crystal & symmetry & case & functional & volume [Å³/atom] & measured \\
\hline
lonsdaleite Si & - & - & GGA-PBEsol & 20.1 & Si (Fd-3m): volume = 20.02 Å³/atom (diffraction) \\
BP & P63/mmc & - & GGA-PBEsol & 10.1 & BP (F-43m): volume = 11.68 Å³/atom (diffraction) \\
wurtzite ZnO & P63mc & - & DFT-LDA & 11.5 & volume = 11.90 Å³/atom (298 K, diffraction) \\
CrB-type CaSi & Cmcm & at 2 GPa & GGA-PBE & 23.0 & CaSi (Cmcm) at ambient pressure: volume = 24.22 Å³/atom (diffraction) \\
LaYNb2O8 & C2 & - & GGA-PBE & 13.5 & - \\
chalcopyrite AgAlTe2 & - & - & GGA-PBEsol & 29.9 & volume = 29.31 Å³/atom (diffraction) \\
rock-salt NaCl & Fm-3m & - & DFT-LDA & 20.4 & volume = 22.19 Å³/atom (diffraction) \\
body-centered cubic W & - & - & r²SCAN & 15.9 & volume = 15.85 Å³/atom (298 K, diffraction) \\
B1 CdO & - & - & MACE-MPA-0 (machine-learned potential) & 13.6 & volume = 12.94 Å³/atom (diffraction) \\
zinc-blende CdS & F-43m & -1.5% biaxial strain in the (111) plane & GGA-PBE & 25.4 & unstrained CdS (F-43m): volume = 24.81 Å³/atom (diffraction) \\
body-centered cubic Zr & - & - & GGA-PBEsol & 21.8 & volume = 23.72 Å³/atom (diffraction) \\
Heusler ScCu2Ga & - & - & GGA-PBEsol & 14.2 & volume = 14.59 Å³/atom (diffraction) \\
TiAl & P4/nmm & (2,2) superlattice & MEAM (force field) & 16.8 & - \\
zinc-blende CdTe & F-43m & - & GGA-PBE & 36.2 & volume = 34.01 Å³/atom (diffraction) \\
CoPtAgAl3 & P4mm & - & GGA-PBEsol & 13.8 & - \\
Zr2Mo2CN & I-4m2 & - & MACE-MPA-0 (machine-learned potential) & 14.1 & - \\
ordered Sn0.5Ge0.25Si0.25 & P-4m2 & uniaxially strained by +1% along [001] & GGA-PBEsol & 27.8 & - \\
cubic Laves phase HfZn2 & - & - & GGA-PBEsol & 15.8 & volume = 16.34 Å³/atom (diffraction) \\
low quartz (SiO2) & - & uniaxially strained by +1.2% along [0001] & GGA-PBEsol & 13.0 & unstrained SiO2 (P3221): volume = 12.54 Å³/atom (diffraction) \\
TiNbAl2 & I-4m2 & - & SevenNet-0 (machine-learned potential) & 16.7 & - \\
B3 AlAs & - & +1.6% equibiaxial strain in (111) & r²SCAN & 23.4 & unstrained AlAs (F-43m): volume = 22.67 Å³/atom (diffraction) \\
Ni3Si & Pm-3m & - & r²SCAN & 10.4 & - \\
Heusler HfNi2Al & Fm-3m & - & DFT-LDA & 13.3 & - \\
ordered Al0.75Ga0.25As & P-43m & - & GGA-PBE & 23.7 & - \\
Ba2AlTaO6 & Fm-3m & - & MACE-MPA-0 (machine-learned potential) & 13.0 & - \\
WMo & P4/nmm & - & PET-OMAD-S (machine-learned potential) & 15.5 & - \\
InAl2As3 & P3m1 & - & GGA-PBEsol & 24.6 & - \\
rock-salt BaO & Fm-3m & 6 GPa & GGA-PBEsol & 19.4 & - \\
AgPb & P4/mmm & - & PET-OMAD-S (machine-learned potential) & 22.7 & - \\
LiBGeO4 & I-4 & at 6 GPa & PET-OMAD-S (machine-learned potential) & 9.5 & LiBGeO4 (I-4) at ambient pressure: volume = 9.99 Å³/atom (diffraction) \\
Ca2PI & R-3m & 8 GPa & r2SCAN+D4 & 25.3 & Ca2PI (R-3m) at ambient pressure: volume = 29.75 Å³/atom (diffraction) \\
Li2O & Fm-3m & - & PET-OMat-S (machine-learned potential) & 8.2 & volume = 8.22 Å³/atom (diffraction) \\